Calculated properties

Crystal	Symmetry	System	Functional	Remark	Result	observed
Cu2 S3 Sn1	Imm2	-	DFT (r2SCAN)	-	electronic DOS in a window of about ±0.2 eV centered on the Fermi energy 0.043 states/eV per atom	-
In1 Lu3 S6	R3	on the lattice of Y3InS6	DFT (r2SCAN)	-	calculated minimum direct band gap 2.417 eV	-
Ga2 In1 N6 Sc3	P3m1	-	DFT (LDA)	doubtful: it includes the strain energy of another functional's geometry	enthalpy of formation -1.26 eV atom⁻¹	-
Al2 Ga1 Sb3	C2221	-	PET-OMAD-S (machine-learned potential)	without LO-TO splitting	highest Γ-point phonon frequency 328 cm-1	-
Hf1 Si1 Zn2	P4/mmm	-	vdW-DF2	-	ρλ perpendicular to the c-axis 9.605 10⁻¹⁶ Ω m²; ρλ product along [001] 11.23 10⁻¹⁶ Ω m²	-
RuRh2Al3	P4/mmm	-	PET-OMAD-S (machine-learned potential)	-	wavenumber of the lowest-lying optical phonon at the Brillouin zone centre (negative if imaginary) 117.2 cm-1	-
As1 Ga4 P1 Sb2	Pmm2	-	DFT (LDA)	-	average volume per atom 24.2 Å³/atom	-
zinc-blende ZnS	F-43m	+2% uniaxial strain along [001]	DFT (r2SCAN)	without LO-TO splitting	highest Γ-point phonon frequency 273 cm-1	unstrained ZnS (F-43m): highest zone-centre phonon 277.5 cm⁻¹ (16 K, Raman scattering)
Mg1 O4 Sr1	C2	-	DFT-PBEsol	-	calculated minimum direct band gap 3.482 eV	-
Br1 F4 Na5	I4/m	-	DFT-PBEsol	doubtful	hole conductivity effective mass (directional harmonic mean) 5.177 m0	-
Li1 Mg1 O4 V1	Cmcm	-	DFT-PBEsol	-	static εr 9.4	static permittivity 9.1 (microwave dielectric measurement)
ordered In0.2Al0.8P	I-4	-	hybrid DFT (HSE06)	-	calculated bandgap energy 2.37 eV	-